At the HISS level, Ca₃PbH₂ (Cmcm) shows a computed Eg (direct) of 0.675 eV, a VRH shear modulus G of 27.43 GPa, a Young's modulus (Voigt–Reuss–Hill average) of 65.74 GPa, an isotropic Poisson ratio (VRH) of 0.198, a longitudinal acoustic velocity (polycrystalline average) of 4.235 km s⁻¹ and an aggregate shear-wave velocity VS of 2.598 km s⁻¹.
According to DFT-HSE06, Pb4SeSTe2 (I-4) has a computed Eg (direct) of 1.056 eV.
According to DD-RSH-CAM, SnPtO4 (P2/m) has a computed Eg (direct) of 2.311 eV.
At the DD-r2SCANH level, BaCuSeF (P4/nmm) (at the lattice parameters of SrCuSeF) shows a computed Eg (direct) of 2.819 eV. Experiment gives unstrained BaCuSeF (P4/nmm) a band gap of 3.0 eV (optical measurement).